[r2SCAN] BiTlF₄ [I4₁/amd, tetragonal]: net magnetic moment μ = 0.0 μB per atom
[r2SCAN] Sc₄Ba₃F₁₈ [R3, rhombohedral], non-spin-polarized: volume = 15 Å³/atom
[vdW-DF3-opt2] DyLiS₂ [R-3m, rhombohedral]: volume = 20 Å³/atom
[r2SCAN] Ba₃O₅C [I4/mcm, tetragonal]: ΔH_f = -2.5 eV atom⁻¹
[r2SCAN] Co₃W₄ [P6/mmm, hexagonal]: ρ_calc = 16.15 g/cc, ΔE vs. competing phases = 155 meV/atom, energy of cohesion = 6.42 eV atom⁻¹, electronic DOS g(E_F) = 0.82 per eV per atom
[PBE] Cr₂MnNiO₆ [R3, rhombohedral]: calculated E_g = 0.6 eV
[r2SCAN+rVV10] CuMn [P4/nmm, tetragonal]: ΔH_f = 0.0 eV atom⁻¹
[r2SCAN] ZnBaS₂ [I-42d, tetragonal]: ΔH_f = -1.6 eV atom⁻¹
[r2SCAN] potassium bisulfate [P1, triclinic]: calculated E_g = 6.3 eV
[r2SCAN] Ru₂ScSi₂ [I4/mmm, tetragonal]: volume = 16 Å³/atom
[r2SCAN+rVV10] Tl₄Ge₂Te₅ [P-1, triclinic]: ρ_calc = 6.96 g/cc, ΔE vs. competing phases = 14 meV/atom, energy of cohesion = 2.97 eV atom⁻¹
[r2SCAN] RuNi₃Mg₆ [R32, rhombohedral]: largest atomic magnetic moment = 0.99 μ_B, spontaneous magnetization = 0.18 T, magnitude of the spin polarization at the Fermi level = 17 %, lowest energy among non-FM spin configurations, referenced to FM = 5 meV per magnetic atom
[r2SCAN] CrNaKN₂ [P-1, triclinic]: calculated smallest direct gap = 0.82 eV
[HSE06] SnAsPS [Pmn2₁, orthorhombic]: calculated E_g = 0.9 eV
[r2SCAN] cesium hexafluoroaluminate [R-3c, rhombohedral]: volume = 22 Å³/atom; vs expt.: Cs3AlF6 (Fm-3m): volume = 20.26 Å³/atom (diffraction)
[an optimally tuned hybrid (PBE-based, with a spin-orbit correction)] VTlF₆ [R-3, rhombohedral]: calculated lowest direct band gap minus fundamental band gap from the optimally tuned hybrid = 0.00 eV